| Crystal | Space group | System | Method | Remark | Volume [Å³ per atom] | measured |
|---|---|---|---|---|---|---|
| BaGa2H2 | P-3m1 | [0001] axis strained uniaxially by -1.5% | PET-MAD-S 1.6 (machine-learned potential) | - | 17.4 | unstrained BaGa2H2 (P-3m1): volume 17.40 Å³/atom (diffraction) |
| WFe2B3 | C2/m | - | SevenNet-l3i5 (machine-learned potential) | - | 8.9 | - |
| Cu2GePSb | P4mm | - | PET-MAD-S 1.6 (machine-learned potential) | - | 18.8 | - |
| hexagonal close-packed Zn | - | - | GGA-PBEsol | - | 14.4 | volume 15.21 Å³/atom (diffraction) |
| In3GaAs4 | P-43m | - | GGA-PBE | - | 28.1 | - |
| NbGe | Fm-3m | - | GGA-PBE | - | 18.4 | - |
| YGaAl2O6 | R32 | +2% equibiaxial strain in (0001) | GGA-PBE | - | 10.9 | - |
| EuTiO3 | Pm-3m | +1.2% equibiaxial strain in (110) | SevenNet-0 (machine-learned potential) | - | 12.4 | unstrained EuTiO3 (Pm-3m): volume 11.91 Å³/atom (diffraction) |
| KYHf2O6 | P4/mmm | - | GGA-PBE | - | 13.7 | - |
| ZrTa | R-3m | - | EAM (force field) | - | 20.6 | - |
| CdHgBr2I2 | Pmm2 | - | PBE+D3(BJ) | - | 36.6 | - |
| Sn3CGe2 | I-4m2 | [110] axis strained uniaxially by +3% | GGA-PBEsol | - | 24.0 | - |
| Au5Cu3Sn8 | C2/m | - | GGA-PBE | - | 22.1 | - |
| VCuI2F | C2/m | - | MACE-MPA-0 (machine-learned potential) | - | 26.2 | - |
| Pb2SnNb3O9 | P-3m1 | [11-20] axis strained uniaxially by -2% | GGA-PBEsol | - | 13.1 | - |
| YIn2 | P4/nmm | - | SevenNet-0 (machine-learned potential) | - | 27.2 | - |
| Ca2ScVO6 | I4/m | - | GGA-PBE | - | 11.7 | - |
| ZnGa2As2 | Cmmm | - | r²SCAN | - | 19.0 | - |
| GeSiO4 | Cc | - | MACE-MPA-0 (machine-learned potential) | - | 16.5 | - |
| LaTiNO2 | Pmma | - | MACE-MPA-0+D3(BJ) (machine-learned potential) | - | 12.2 | - |
| Ba2SrTi3O9 | Cmmm | -1% equibiaxial strain in (001) | SevenNet-l3i5 (machine-learned potential) | - | 12.7 | - |
| Ga2TeSe | P3m1 | +1.6% equibiaxial strain in (0001) | PET-OMat-S+D3(BJ) (machine-learned potential) | - | 27.7 | - |
| AlPO4 | I-4 | -2.25% equibiaxial strain in (001) | MACE-MPA-0 (machine-learned potential) | - | 15.8 | unstrained AlPO4 (I-4): volume 12.94 Å³/atom (diffraction) |
| WSnSi | Cm | - | LDA | - | 16.1 | - |
| La2NiAlO6 | R-3 | - | PET-OMat-S (machine-learned potential) | - | 11.6 | - |
| Cd4HgSe2Te3 | Imm2 | +0.5% equibiaxial strain in (100) | GGA-PBEsol | - | 32.0 | - |
| Au | Fm-3m | - | r²SCAN | - | 17.8 | volume 16.88 Å³/atom (293 K, diffraction) |
| ScGaAlInO6 | R3 | [0001] axis strained uniaxially by -0.75% | LDA | - | 10.2 | - |
| Na4Mg2SeS3 | Fmm2 | [010] axis strained uniaxially by +4.5% | GGA-PBEsol | - | 25.7 | - |
| Sb2TiFeO6 | Pmm2 | - | PET-OMat-S (machine-learned potential) | not the ground state | 14.1 | - |
| orthorhombic CsPbBr3 | - | - | CHGNet 0.3.0 (machine-learned potential) | - | 40.4 | volume 39.83 Å³/atom (diffraction) |
| PbI2 | P4_2/mnm | - | GGA-PBE | - | 47.9 | PbI2 (R-3m): volume 41.84 Å³/atom (diffraction) |